cubic cesium lead fluoride, -0.75% biaxial strain in the (001) plane by HSE06@PBE → calculated band-gap energy 3.88 eV
Sn₂GeSiO₈ (Cmmm, no. 65), -2.4% uniaxial strain along [001] by PBEsol → V/N 10.3 Å3/atom
SnGeSi₂O₈ (C2, no. 5), +3.6% biaxial strain in the (001) plane by HSE06@PBE → calculated minimum direct energy gap 5.294 eV
KAgBr₂ (P3̄m1, no. 164), +1.5% biaxial strain in the (0001) plane by PBEsol → total energy per atom referenced to zero strain 1.670 meV atom⁻¹, half-trace of the in-plane stress tensor (compression negative) 0.663 GPa
ordered Ge₀.₅Si₀.₅O₂ (C222₁, no. 20), +1.2% shear strain between [010] and [100] by PBE → reciprocal of the direction-averaged inverse hole effective mass 2.655 m_0, total energy per atom referenced to zero strain 0.165 meV atom⁻¹, shear stress σs 0.314 GPa
antiperovskite Sc3InN (Pm-3m), -0.5% biaxial strain in the (001) plane by PET-OMat-S (machine-learned potential) → V/N 17.8 Å3/atom [measured: unstrained Sc3InN (Pm-3m): volume = 17.60 Å³/atom (diffraction)]
L12 Pt₃In, -1.6% biaxial strain in the (111) plane by r²SCAN → D(EF) 0.722 states/eV per atom, mean Fermi velocity ⟨vF⟩ 4.190 10⁵ m/s
B₃NP₂ (Imm2, no. 44) by GLLB-SC → average electron effective mass 0.36 m_0
ordered CdSe₀.₂Te₀.₈ (I4/mmm, no. 139), at 2 GPa by PBEsol → V/N 25.3 Å3/atom
Cd₄S₂SeTe (R3m, no. 160) by PBEsol → a 4.280 Å, cell parameter along the c axis 42.12 Å, D_calc 5.370 g/cc, ⟨dNN⟩ 2.576 Å, shortest bond length from Cd to its first coordination sphere 2.511 Å, largest Cd–ligand distance in the first coordination shell 2.806 Å
OsRu₃Sb₈ (C2/m, no. 12) by PBE (remark: doubtful: it includes the strain energy of another functional's geometry) → formation energy per atom -0.17 eV/atom
Zr₂Fe₃Ni (P6₃/mmc, no. 194) by PBE → V/N 14.2 Å3/atom
Ta₂Nb₂WSi₅ (R3̄m, no. 166) by PET-OMat-S (machine-learned potential) (remark: without LO-TO splitting) → highest optical phonon frequency at Γ 382 cm-1
Ga₇AsSb₆ (R3m, no. 160) by PET-OMat-S (machine-learned potential) → formation energy per atom -0.16 eV/atom
WHfS₃Se, two-dimensional (2D) nanosheet, on the lattice of WMoS3Se by PBEsol → calculated band-gap energy 0.00 eV
Zn2InGaO5 (P63/mmc), +1.5% biaxial strain in the (0001) plane by PBE → V/N 12.5 Å3/atom
TiC (P63mc) by PBE → D_calc 4.447 g/cc, ⟨dNN⟩ 2.038 Å, a 3.157 Å, cell parameter along the c axis 15.54 Å, average Ti-site bond length (4 nearest neighbors) 2.109 Å [measured: TiC (face-centred cubic, Fm-3m): density = 4.93 g/cm³ (298 K)]
NdZn2Ge2 (I4/mmm), at 0.5 GPa by PBE → V/N 19.6 Å3/atom
NbWSe₄, two-dimensional (2D) nanosheet, +1.5% biaxial strain in its plane by GFN1-xTB (tight binding) → near-Fermi-level density of states (DOS, window half-width ≈ 0.2 eV) 0.714 states/eV per atom, total energy per atom referenced to zero strain 3.831 meV atom⁻¹, mean in-plane stress (σxx + σyy)/2 (negative in compression) 1.214 N/m
MnFe₂Pd₄Ni₅ (Pmmm, no. 47) by PET-OMat-S (machine-learned potential) → shear modulus (VRH average) 74.28 GPa, Young's modulus (Voigt–Reuss–Hill average) 194.0 GPa, νH 0.306, polycrystalline longitudinal elastic wave velocity vl 5.271 km/s, S-wave velocity of the polycrystalline material 2.789 km/s, θD from the mean sound velocity 396.4 K
8H-zinc sulphide, -3% biaxial strain in the (0001) plane by Stillinger-Weber (force field) → V/N 19.3 Å3/atom [measured: unstrained ZnS (8-layer polytype, P63mc): volume = 19.71 Å³/atom (diffraction)]
cadmium metastannate (Pca2₁, no. 29) by MACE-MPA-0 (machine-learned potential) (remark: without LO-TO splitting) → highest optical phonon frequency at Γ 624 cm-1
β-bismuth monoiodide by rev-vdW-DF2 → V/N 40.5 Å3/atom [measured: volume = 39.78 Å³/atom (diffraction)]
LiSn₃O₄ (Cmmm, no. 65), at 20 GPa by PBE → V/N 12.3 Å3/atom
ordered WGe₀.₅Si₁.₅ (P2/m, no. 10) by SCAN → near-Fermi-level density of states (DOS, window half-width ≈ 0.4 eV) 0.117 states/eV per atom
perovskite lanthanum scandate, +3% uniaxial strain along [100] by MACE-MPA-0 (machine-learned potential) → V/N 13.7 Å3/atom [measured: unstrained LaScO3 (Pnma): volume = 13.31 Å³/atom (diffraction)]
delafossite CuTaN2 (R-3m), +0.8% biaxial strain in the (10-10) plane by PBE → V/N 12.8 Å3/atom [measured: unstrained CuTaN2 (R-3m): volume = 12.38 Å³/atom (293 K, diffraction)]
rock-salt calcium sulfide (Fm3̄m, no. 225), +1.2% biaxial strain in the (111) plane by PET-OMat-S (machine-learned potential) → total energy per atom referenced to zero strain 2.231 meV atom⁻¹, half-trace of the in-plane stress tensor (compression negative) 1.254 GPa
gamma-indium monoselenide by PBE+D3(BJ) → E − E(P63/mmc) -2.19 meV atom⁻¹
MgLa₂Ge₂ (P4/mbm, no. 127) by PET-OMat-S (machine-learned potential) → formation energy per atom -0.77 eV/atom
Li₂Al (Cmcm, no. 63) by PW91 → K0 36 GPa
Hg3PbTe4 (Cm) by r²SCAN (remark: doubtful: it includes the strain energy of another functional's geometry) → formation energy per atom -0.20 eV/atom